{"formula": "rock-salt AgCl", "sg": "Fm-3m", "xc": "PBEsol", "mean atomic volume [Å³ per atom]": 20, "experimental value": "volume 21.33 Å³/atom (diffraction)"}
{"formula": "TiAgAl2 intermetallic", "sg": "P4/mmm", "case": "under 6 GPa", "xc": "EAM (force field)", "remark": "doubtful: it relaxed to a cell whose proportions differ from the given one's by over 8%", "mean atomic volume [Å³ per atom]": 16}
{"formula": "Y2VPO8", "sg": "I-4m2", "case": "-2% isotropic strain within the (001) plane", "xc": "PET-OMat-S (machine-learned potential)", "mean atomic volume [Å³ per atom]": 13}
{"formula": "cubic perovskite NaNbO3", "xc": "PBEsol", "mean atomic volume [Å³ per atom]": 12, "experimental value": "volume 12.24 Å³/atom (diffraction)"}
{"formula": "PbSb2O6", "sg": "P-31m", "case": "under 4.5 GPa", "xc": "revPBE", "mean atomic volume [Å³ per atom]": 15, "experimental value": "PbSb2O6 (P-31m) at ambient pressure: volume 14.54 Å³/atom (diffraction)"}
{"formula": "tetrataenite (FeNi)", "xc": "PET-OMat-S (machine-learned potential)", "mean atomic volume [Å³ per atom]": 11, "experimental value": "volume 11.49 Å³/atom (diffraction)"}
{"formula": "PtCu intermetallic", "sg": "P-6m2", "xc": "EAM (force field)", "mean atomic volume [Å³ per atom]": 13}
{"formula": "MoSTe", "sg": "P-3m1", "case": "+3% isotropic strain within the (0001) plane", "xc": "PBE+D3(BJ)", "mean atomic volume [Å³ per atom]": 22}
{"formula": "Mn3TeO6", "sg": "R-3", "case": "-1.5% isotropic strain within the (11-20) plane", "xc": "PBEsol", "remark": "not the ground state", "mean atomic volume [Å³ per atom]": 12, "experimental value": "unstrained Mn3TeO6 (R-3): volume 12.11 Å³/atom (293 K, diffraction)"}
{"formula": "ordered Hf0.25Zr0.75O2", "sg": "I-42m", "case": "ε_[001] = +1.5%, uniaxial", "xc": "PBE", "mean atomic volume [Å³ per atom]": 12}
{"formula": "ordered MoS1.75Se0.25", "sg": "P3m1", "xc": "MACE-MPA-0+D3(BJ) (machine-learned potential)", "mean atomic volume [Å³ per atom]": 18}
{"formula": "CaZn5 intermetallic", "sg": "P6/mmm", "xc": "SevenNet-0 (machine-learned potential)", "mean atomic volume [Å³ per atom]": 18}